Calculated properties

Calculations on Ni3Te2 [P2_1/m, monoclinic] (biaxial ε_∥ = +0.5%, (001) plane) with DFT-PBEsol yield a volume per atom of 16.7 Å³ per atom. Experiment gives unstrained Ni3Te2 (P21/m) a volume of 17.41 Å³/atom (diffraction).
With r2SCAN+D4, we obtain for tetradymite-type Sb2SeTe2 [R-3m, rhombohedral] a volume per atom of 31.1 Å³ per atom. Experiment gives it a volume of 30.32 Å³/atom (302 K, diffraction).
Calculations on hcp Ru [P63/mmc] (at 16 GPa) with WC yield a density of states N(E) averaged over approximately E_F ± 0.2 eV of 0.764 states/eV per atom.
With DFT-PBE, we obtain for sillimanite (Al2SiO5) [Pnma] (remark: doubtful: it includes the strain energy of another functional's geometry) a formation enthalpy of -2.84 eV per atom. Experimentally, it has a formation enthalpy of -623.7 kcal/mol (sillimanite, 298 K).